Simulation summary

Q: What does DFT (PBEsol) give for an orthorhombic bismuth manganese trioxide(001) slab (10.8 Å film)?
A: The net magnetization is 0.8 μB per atom.

Task: estimate the r2SCAN meta-GGA result for lanthanum iron garnet (Fe₅La₃O₁₂).
Answer: largest single-site spin moment (m_max) 4.146 Bohr magnetons

Q: What does r2SCAN meta-GGA give for the neutral Ga vacancy (VGa) (site 2 of 3) in ordered Ga₀.₆Al₀.₄As₀.₈Sb₀.₂ (Cm, monoclinic) (30-atom cell)?
A: The mean outward relaxation of the nearest neighbours around the defect is -0.131 angstrom and the largest atomic shift in the host crystal is 0.186 angstrom.

Q: What does GAM give for a NiPdY₄(001) slab (C2/c, monoclinic) (7.7 Å film)?
A: The vacuum work function is 3.1 eV.

Q: What does PET-OMat-S (machine-learned potential) give for a double perovskite strontium copper tungstate(100) slab (10.7 Å film)?
A: The E_surf is 0.9 J/m^2.

Q: What does SCAN+rVV10 give for ordered Rb₂K₄Sb₀.₅As₀.₅Bi (Imm2, orthorhombic) (remark: doubtful: it includes the strain energy of another functional's geometry)?
A: The E_f is -0.4 eV per atom.

Q: What does r²SCAN+rVV10 give for neutral Ni on the Si site (NiSi) in HfNi₄Si₂ (P4₂/mnm, tetragonal) (28-atom cell, from the pure elements) (remark: doubtful: it includes the strain energy of another functional's geometry)?
A: The ΔE_f is 2.1 eV.

Task: estimate the DFT (PBEsol) result for LiNa₄O₄Ru (C2, monoclinic).
Answer: volume per atom 13 Å³/atom

Q: What does OFR2 give for neutral Y on the Sn site (YSn) (12-fold site) in SbSn₃Y₂ (I4₁/amd, tetragonal) (24-atom cell)?
A: The electronic DOS in a window of about ±0.4 eV centered on the Fermi energy is 0.467 states/eV per atom.

Task: estimate the r2SCAN meta-GGA result for a neutral Zn vacancy (site 3 of 3) in Sr2Zn4AlGe3 (P-4m2) (30-atom cell).
Answer: mean outward relaxation of the nearest neighbours around the defect -0.124 angstrom and largest atomic shift in the host crystal 0.233 angstrom

Q: What does rMS-RPBEl give for a Hf atom occupying a vanadium lattice site (Hf_V) in MoRuVW (F-43m, cubic) (1 in 8)?
A: The electronic DOS in a window of about ±0.4 eV centered on the Fermi energy is 0.895 states/eV per atom.

Task: estimate the r²SCAN+D3(BJ) result for the neutral Bi vacancy (VBi) (site 2 of 2) in BaBi₄Br₂O₆ (I4/mmm, tetragonal) (26-atom cell).
Answer: electronic DOS in a window of about ±0.4 eV centered on the Fermi energy 0.133 states/eV per atom

Q: What does HSE06 hybrid DFT give for orthorhombic ruthenium diboride?
A: The Debye temperature from elastic constants is 800.2 K.
As measured, RuB2 (Pmmn) has a Debye temperature of 701 K (orthorhombic, ceramic, calorimetric, heat capacity).

Task: estimate the r²SCAN+SOC result for a C atom occupying a B lattice site (CB) (9-fold site) in B₄HfNb₂ (Immm, orthorhombic) (1 in 20).
Answer: electronic DOS in a window of about ±0.4 eV centered on the Fermi energy 0.189 states/eV per atom

Q: What does PET-MAD-S 1.6 (machine-learned potential) give for MgY2Zn4 (C2/m)?
A: The incompressibility is 62 GPa.

Task: estimate the PET-MAD-S 1.6 (machine-learned potential) result for AgCa₅ (C2/m, monoclinic).
Answer: lowest optical phonon frequency at Γ (imaginary shown as negative) 37.39 1/cm